DFT results

When the (110) face of orthorhombic TiTaGe₂Si₂ [F222, orthorhombic] (8.5 Å slab) is calculated with DFT (r2SCAN), the average DOS within approximately ±0.2 eV of the Fermi level is 0.563 states/eV per atom. We ran r2SCAN+rVV10 on Ti substituting for Ni (site 5 of 8) in Ni8GeSi3 [Pm] (1 in 16) and found that its average DOS within approximately ±0.4 eV of the Fermi level is 0.510 states/eV per atom. We ran DFT (PBEsol) on the (010) face of orthorhombic NbW₂Mo₂ [Fmm2, orthorhombic] (4.5 Å slab) and found that its surface formation energy is 3.09 J/m^2. We ran DFT (PBE) on monoclinic Ni₂AuAg [C2/m, monoclinic] and found that its volume is 14.5 Å^3/atom. When monoclinic Ba₂CaB₂O₆ [C2/m, monoclinic] is calculated with AM05, the calculated band gap is 4.23 eV. When tetragonal Bi₂NbVO₈ [I4̄m2, tetragonal] is calculated with WC, the calculated band gap is 2.55 eV. We ran DFT (r2SCAN) on a neutral nitrogen monovacancy in WC-type NbN (54-site supercell, μ_Nb at the Nb-rich limit) and found that its defect formation enthalpy ΔHf is 2.06 eV. We ran hybrid DFT (HSE06) on orthorhombic ordered In₀.₇₅Al₀.₂₅P₀.₇₅Sb₀.₂₅ [Pmm2, orthorhombic] and found that its calculated band gap is 1.02 eV. When the (112̄0) face of trigonal ScYAlN₃ [P3m1, trigonal] (9.5 Å slab) is calculated with DFT (r2SCAN) (remark: doubtful: it includes the strain energy of another functional's geometry), the surface formation energy is 2.05 J/m^2. We ran DFT (PBEsol) on an atomically thin sheet of AsP and found that its IP is 4.54 eV. We ran vdW-DF-cx on the (112̄0) face of trigonal PdNi₂ [P3̄m1, trigonal] (5.3 Å slab) and found that its average DOS within approximately ±0.2 eV of the Fermi level is 2.000 states/eV per atom, its DOS spin polarization near EF is -84.43 % and its largest single-site spin moment (m_max) is 0.862 μ_B. When a bismuth-on-copper substitution in tetragonal CuCo₂S₄ [I4₁/amd, tetragonal] (substituted fraction x = 1/4) is calculated with DFT (r2SCAN), the average DOS within approximately ±0.4 eV of the Fermi level is 0.301 states/eV per atom. We ran DFT (LDA) on the (100) face of orthorhombic PtPdSi₂ [Pmn2₁, orthorhombic] (7.1 Å slab) (remark: doubtful: it includes the strain energy of another functional's geometry) and found that its surface formation energy is 1.70 J/m^2. When an atomically thin sheet of monoclinic HfPt₂Se₆ [C2/m, monoclinic] (1 monolayer) is calculated with MACE-MPA-0+D3(BJ) (machine-learned potential), the cleaving energy is 0.58 J/m^2. We ran WC on B20 MnSi and found that its magnetization M is 0.46 μ_B/atom. Experiment gives it a saturation moment per atom of 0.2 μB (cubic B20, single crystal, SQUID magnetometry). We ran DFT (r2SCAN) on Si5C4Ge [Cm] and found that its lattice constant a is 10.77 Å, its cell length b is 3.173 Å and its lattice parameter c is 8.002 Å.